Computed values

KAlTe2 (I4/mcm, tetragonal)
functional: r²SCAN+rVV10
atomic volume: 31.7 Å3/atom

CuBeP (P4/nmm, tetragonal)
functional: r2SCAN
atomic volume: 12.2 Å3/atom

Ca2MgCuSb4 (P-4m2)
functional: PBEsol
atomic volume: 24.8 Å3/atom

Zr3F11 (C2)
functional: r2SCAN
atomic volume: 13.1 Å3/atom

ScF3 (scandium trifluoride) (Pnma, orthorhombic)
functional: r2SCAN
atomic volume: 10.6 Å3/atom
experiment: ScF3 (Pm-3m): volume = 16.15 Å³/atom (300 K, diffraction)

half-Heusler TiPdSb
functional: r2SCAN
atomic volume: 20.1 Å3/atom

In4Ga3Se3 (P-3, trigonal)
functional: r²SCAN+rVV10
atomic volume: 25.4 Å3/atom

ordered PdHg0.5Cd0.5 (I4/mmm, tetragonal)
functional: r2SCAN
atomic volume: 17.2 Å3/atom

InSn8 (Imma, orthorhombic)
functional: r²SCAN+rVV10
atomic volume: 37.7 Å3/atom

Ag2InS2Cl (Cmc21)
functional: r²SCAN+rVV10
atomic volume: 24.1 Å3/atom

HfZrN (P3m1, trigonal)
functional: PBEsol
atomic volume: 15.6 Å3/atom

Ti3AlB4 (P-6m2, hexagonal)
functional: r2SCAN
atomic volume: 10.7 Å3/atom

LuInGa2O6 (Ibca, orthorhombic)
functional: r2SCAN
atomic volume: 11.7 Å3/atom

Y2Pt3Ga (R-3m)
functional: PBE
atomic volume: 18.9 Å3/atom

CsCl-type caesium hydride
functional: r2SCAN
atomic volume: 27.8 Å3/atom
experiment: CsH (Fm-3m): volume = 32.40 Å³/atom (diffraction)

ZnNi4O5 (I4/m, tetragonal)
functional: r2SCAN
atomic volume: 9.2 Å3/atom